Computed values

Compound & Symmetry & Case & Method & Remark & Result & observed \\
\hline
AgBiP$_{2}$S$_{6}$ & No. 2 & lattice parameters and atomic positions from r2SCAN+rVV10 & DD-RSH-CAM with spin-orbit coupling & - & computed energy gap 1.88 eV & band gap 1.7 eV (powder, 295 K, diffuse reflectance) \\
GdScO$_{3}$ & No. 62 & - & revPBE & in its own antiferromagnetic order & magnetic moment per atom 0.00 Bohr magnetons per atom & - \\
stibnite (Sb$_{2}$S$_{3}$) & - & - & rev-vdW-DF2 & without LO-TO splitting & highest-frequency Γ mode without LO–TO splitting 320 cm-1 & - \\
β-RuP$_{4}$ & No. 2 & - & r2SCAN0 & - & atomic volume 15.3 Å³ per atom & volume 15.44 Å³/atom (diffraction) \\
RhPb & No. 191 & - & AM05 & - & formation energy from the elements -0.05 eV atom⁻¹ & formation enthalpy -33 kJ/mol (high-temperature direct synthesis calorimetry) \\
orthorhombic I & - & - & r2SCAN meta-GGA & - & a-axis length 7.768 Å; lattice constant b 4.603 Å; unit cell dimension c 9.814 Å & a = 4.78, c = 9.77 Å (on the paper's own axes) \\
Ag$_{2}$VI$_{3}$O$_{11}$ & No. 61 & - & HSE06 hybrid DFT & - & formation energy from the elements -0.62 eV atom⁻¹ & - \\
Cu2NiSn & Fm-3m & - & OFR2 & - & magnetic moment per atom 0.00 Bohr magnetons per atom & - \\
β-FeSO$_{4}$ & - & - & r2SCANh & - & a-axis length 8.704 Å; lattice constant b 6.775 Å; unit cell dimension c 4.792 Å & a = 8.704, b = 6.801, c = 4.787 Å (293 K, diffraction, on the paper's own axes) \\
LaTe3 & Cmcm & - & r2SCAN+D3 & - & atomic volume 32.2 Å³ per atom & - \\
lacunar spinel AlV$_{4}$S$_{8}$ & No. 216 & - & HSEsol & - & magnetic moment per atom 0.54 Bohr magnetons per atom & - \\
NiSO4·H2O & C2/c & - & B3LYP & - & a-axis length 6.823 Å; lattice constant b 7.771 Å; unit cell dimension c 7.532 Å; β angle 115.90 ° & a = 6.829, b = 7.605, c = 7.463 Å (monoclinic kieserite type (alpha), single crystal, 293 K, C2/c setting, single-crystal XRD, on the paper's own axes) \\
Cs$_{3}$Cu$_{2}$I$_{5}$ & No. 62 & - & HSE06+D3 & - & formation energy from the elements -1.16 eV atom⁻¹ & - \\
C15 RbBi$_{2}$ & - & - & HSEsol & - & a-axis length 9.517 Å & a = 9.601 Å (C15 Cu2Mg type) \\
rocksalt EuSe & - & - & DFT (PBEsol) & - & formation energy from the elements -2.08 eV atom⁻¹ & formation enthalpy -450.4 kJ/mol (298 K) \\
CoGa$_{3}$ & No. 136 & - & r2SCAN+D3 & - & a-axis length 6.153 Å; unit cell dimension c 6.357 Å & a = 6.26, c = 6.48 Å (CoGa3 type, tP16) \\